Measurements on CuFeS2 (chalcopyrite, I-42d) find a band gap of 0.53 eV (298 K). When CuFeS₂ (C2, monoclinic) is calculated with DFT (LDA), the computed band gap is 0.00 eV.
We ran MACE-MPA-0 (machine-learned potential) on Pb₄S₂SeTe (R3m, rhombohedral) and found that its formation energy is -0.51 eV per atom.
When MgCdZnS₃ (R3m, rhombohedral) is calculated with DFT-PBEsol, the computed smallest direct gap is 1.710 eV.
We ran CHGNet 0.3.0 (machine-learned potential) on ZnPd2Cu (Fm-3m) (+1.6% biaxial strain in the (110) plane, other dimensions held) (remark: without LO-TO splitting) and found that its highest zone-center phonon frequency is 149 cm⁻¹.
We ran SevenNet-l3i5 (machine-learned potential) on Cs₂AuPbF₆ (Fm3̄m, cubic) and found that its longitudinal speed of sound in a polycrystal is 3.058 km/s, its transverse speed of sound in a polycrystal is 1.205 km/s and its elastic Debye temperature is 147.0 K.
We ran SevenNet-0+D3(BJ) (machine-learned potential) on Be₃MgS₃Se (P3m1, trigonal) and found that its formation energy is -1.08 eV per atom.
When Sr3PBr3 (Pm-3m) is calculated with GLLB-SC, the computed band gap is 3.54 eV.
We ran rVV10 on BiSbSeTe₂ (P2/m, monoclinic) (ε_[010] = -0.75%, uniaxial) (remark: without LO-TO splitting) and found that its highest zone-center phonon frequency is 158 cm⁻¹.
When Ni₂GeO₄ (Fd3̄m, cubic) (P = 16 GPa) is calculated with HSE12s, the computed band gap is 4.90 eV.
We ran HISS on MoNiCu (I4mm, tetragonal) and found that its lowest optical phonon at the zone centre (negative if imaginary) is 162.7 cm⁻¹.
Experiment gives unstrained BN (hexagonal layered (h-BN), P63/mmc) a highest zone-centre phonon of 1365 cm⁻¹ (powder, Raman spectroscopy). When h-BN (P63/mmc) (+3% shear strain between [0001] and [1-100]) is calculated with GFN1-xTB (tight binding) (remark: doubtful: the differences between the cells may be largely numerical noise or rounding; without LO-TO splitting), the highest zone-center phonon frequency is 1254 cm⁻¹.
When W₄Nb₇Mo (I4/mmm, tetragonal) is calculated with DFT-HSE06, the lowest optical phonon at the zone centre (negative if imaginary) is 59.41 cm⁻¹.
We ran DFT-r2SCAN on Mg2ScZn (F-43m) and found that its density of states within about 0.2 eV of the Fermi level is 0.418 states/eV per atom, its mean Fermi velocity is 6.274 10⁵ m/s, its Drude plasma energy (mean over directions) is 4.871 eV and its resistivity times mean free path, ρλ (mean over directions) is 13.79 10⁻¹⁶ Ω m².
When Mo4Se3 (R-3m) (on the lattice of Bi4Se3) is calculated with optB86b-vdW, the density of states within about 0.2 eV of the Fermi level is 0.582 states/eV per atom, the spin polarisation near the Fermi level is -20.62 % and the largest spin moment on one atom is 2.657 μB.
When MgLu2IrO6 (R-3) (on the lattice of MgLu2CoO6) is calculated with PBEsol+U, the density of states within about 0.2 eV of the Fermi level is 0.517 states/eV per atom, the spin polarisation near the Fermi level is -32.01 % and the largest spin moment on one atom is 0.368 μB.
We ran DFT (LDA) on CaCdSn₃O₈ (Cm, monoclinic) (lattice fixed to that of SrCaSn₃O₈) and found that its computed smallest direct gap is 1.760 eV.